DFT results

rhombohedral B$_{2}$NP in R3m, under biaxial strain of +0.75% in the (0001) plane by GFN1-xTB (tight binding) (remark: without LO-TO splitting) => highest Γ-point phonon frequency 947 cm^-1
Ni3CuBi2 in P-6m2 by MACE-MPA-0 (machine-learned potential) (remark: without LO-TO splitting) => highest Γ-point phonon frequency 164 cm^-1
Mn2SSe in R-3m by PET-OMat-S (machine-learned potential) (remark: without LO-TO splitting) => highest Γ-point phonon frequency 234 cm^-1
NbS$_{2}$, 2D sheet, +3% equibiaxial in-plane strain by PET-OMat-S (machine-learned potential) (remark: without LO-TO splitting) => highest Γ-point phonon frequency 353 cm^-1
SrTiO3 in P4mm by AM05 (remark: without LO-TO splitting) => highest Γ-point phonon frequency 544 cm^-1 [experimental value: SrTiO3 (cubic perovskite, Pm-3m): highest zone-centre phonon = 546 cm⁻¹ (earlier experimental reports)]
TiZr2O6 in Immm, at 1.5 GPa by MACE-MPA-0 (machine-learned potential) (remark: without LO-TO splitting) => highest Γ-point phonon frequency 637 cm^-1
L10 PtZn, under biaxial strain of -3.6% in the (001) plane, other dimensions fixed by MACE-MPA-0 (machine-learned potential) (remark: without LO-TO splitting) => highest Γ-point phonon frequency 226 cm^-1
monoclinic SnSi$_{3}$C$_{2}$Ge$_{2}$ in Pm by SevenNet-0 (machine-learned potential) (remark: without LO-TO splitting) => highest Γ-point phonon frequency 696 cm^-1